Simulation summary

formula  symmetry  system  experiment  method  result
Hf4C2SbTe  P-6m2  -  -  r²SCAN  average atomic basin volume of hafnium from Bader analysis 13.4 Å^3; average atomic basin volume of carbon from Bader analysis 15.2 Å^3; average atomic basin volume of antimony from Bader analysis 28.2 Å^3; average atomic basin volume of tellurium from Bader analysis 27.7 Å^3
francium iron bromide (FrFe$_{2}$Br$_{8}$)  C2/m, no. 12  -  -  r2SCAN+U+rVV10  Fe 3d contribution to N(E$_{F}$) in states per eV per Fe atom 0.022; Br 4p contribution to N(E$_{F}$) in states per eV per Br atom 0.16
strontium cerium titanium oxide (SrCeTi$_{2}$O$_{6}$)  I$\bar{4}$2m, no. 121  -  -  r2SCAN+U  Sr-site V$_{zz}$ -4.98 ×10²¹ V/m²; EFG asymmetry (Sr) 0.00; magnitude of the Sr quadrupole coupling constant 36.7 MHz; highest-frequency Sr NQR line 6.12 MHz; Ti-site V$_{zz}$ -0.66 ×10²¹ V/m²; EFG asymmetry (Ti) 0.00
intermetallic Ce$_{2}$Ni$_{3}$Os  R$\bar{3}$m, no. 166  189Os Mössbauer parameters  -  r²SCAN  Os isomer shift relative to a ¹⁸⁹Ir source -1.55 mm/s
intermetallic Sc$_{5}$Zr$_{4}$Ag  P4/mmm, no. 123  -  -  r²SCAN  ε$_{2}$^inter(0.5 eV) 90; ε$_{2}$^inter(0.75 eV) 60; ε$_{2}$^inter(1 eV) 38; ε$_{2}$^inter(1.25 eV) 30; ε$_{2}$^inter(1.5 eV) 22; ε$_{2}$^inter(2 eV) 17
hexagonal Mg$_{2}$Ni  P6$_{2}$22, no. 180  -  volume 17.25 Å³/atom (diffraction)  r²SCAN  cell volume per atom 17 Å³/atom
ordered Ba$_{1.5}$Sr$_{0.5}$Pd  C2/m, no. 12  -  -  r2SCAN+rVV10  average atomic basin volume of barium from Bader analysis 43.4 Å^3; average atomic basin volume of strontium from Bader analysis 39.4 Å^3; average atomic basin volume of palladium from Bader analysis 44.4 Å^3
potassium gadolinium copper sulfide (KGd$_{2}$CuS$_{4}$)  Cmcm, no. 63  -  -  r²SCAN  effective mass of electrons 0.78 m_0
scandium gold aluminum germanide (Sc$_{3}$AuAl$_{3}$Ge$_{2}$)  P$\bar{6}$2m, no. 189  -  -  r²SCAN  reflectance trough wavelength 390 nm; reflectance at the dip 45 %
barium titanium oxide (Ba$_{2}$Ti$_{3}$O$_{8}$)  C2/m, no. 12  -  -  r²SCAN  hole eff. mass (29° from bc-plane normal) 1.2 m_0; hole effective mass at 29 degrees from the crystallographic c direction 4.1 m_0; m$_{h}$* (∥ b) 4.9 m_0
intermetallic HfZr$_{2}$Pd$_{5}$  Pbam, no. 55  -  -  r²SCAN  closest Zr–Pd contact distance 2.69 angstrom; closest Hf–Pd contact distance 2.74 angstrom; nearest-neighbour Pd–Pd distance 2.76 angstrom
intermetallic YRuGa$_{2}$  Pnma, no. 62  -  -  r²SCAN  ħω_p (intraband, unscreened) 1.88 eV; lowest of the three principal unscreened plasma energies 1.23 eV; first (lowest) plasmon energy 15.48 eV; fraction of incident sunlight absorbed by an opaque specimen 49 %; T$_{lum}$ (film thickness 10 nm) 22 %; spectral extent of optical hyperbolicity 0.00 eV
intermetallic Y$_{12}$Ni$_{5}$In  Immm, no. 71  -  -  r²SCAN  average Bader charge of Y 1.08 e; average Bader charge of Ni -2.08 e; average Bader charge of In -2.52 e
RbThSe2F  P21/m  -  -  r2SCAN+rVV10  rubidium 4p occupation number per atom 6.0; occupied Rb 4p band centre relative to the VBM -9.54 eV; thorium 6d occupation number per atom 2.0; occupied Th 6d band centre relative to the VBM -2.69 eV; thorium 5f occupation number per atom 0.6; occupied Th 5f band centre relative to the VBM -1.26 eV
hafnium platinum silicide (HfPtSi)  Pnma, no. 62  -  -  r²SCAN  ρλ figure of merit along the worst transport axis 206 ×10⁻¹⁶ Ω m²
intermetallic Ti$_{5}$Ir$_{4}$Zn  P4/mmm, no. 123  -  -  r²SCAN  average atomic basin volume of titanium from Bader analysis 9.4 Å^3; average atomic basin volume of iridium from Bader analysis 21.4 Å^3; average atomic basin volume of zinc from Bader analysis 17.3 Å^3
C$_{5}$H$_{6}$N$_{10}$O  P$\bar{1}$, no. 2  -  -  r2SCAN+rVV10  shear modulus 10.2 GPa; E-modulus 26.3 GPa; Poisson ratio (ν) 0.29; mass density 1.84 g/cm³; bulk modulus −V(∂P/∂V) 19.7 GPa; elastic anisotropy index Aᵁ 3.6
tantalum tungsten germanide (Ta$_{6}$W$_{5}$Ge)  Immm, no. 71  -  -  r²SCAN  average interband contribution to Im(ε) in the 800–2500 nm range 42
Ca2(AsO4)Cl  Pbcm  -  -  r²SCAN  effective mass of electrons 0.52 m_0
neodymium oxytelluride (Nd$_{2}$O$_{2}$Te)  I4/mmm, no. 139  -  -  r²SCAN  m$_{n}$* parallel to the (001) plane 2.5 m_0; electron mass parallel to the c-axis 10 m_0
TlYSi$_{2}$O$_{6}$  C2/c, no. 15  -  -  r²SCAN  hole eff. mass (8° from ab-plane normal) 0.79 m_0; hole mass 8° off the a-axis 2.9 m_0; m$_{h}$* (∥ b) 18 m_0
intermetallic Zr$_{3}$Au$_{2}$Al$_{4}$  C2/m, no. 12  -  -  r²SCAN  density of states at the Fermi energy including spin-orbit interaction 0.46 per eV per atom
lanthanum gold silicide (LaAuSi)  P6$_{3}$/mmc, no. 194  -  -  r²SCAN  real part of the dielectric function at 633 nm 2.6; imaginary dielectric function ε$_{2}$(633 nm) 11
ordered Sn$_{3}$AsSe$_{1.5}$S$_{0.5}$  C2/m, no. 12  119Sn Mössbauer parameters  -  r2SCAN+rVV10  site-averaged isomer shift δ$_{IS}$ (CaSnO$_{3}$ or SnO$_{2}$ reference) 3.24 mm/s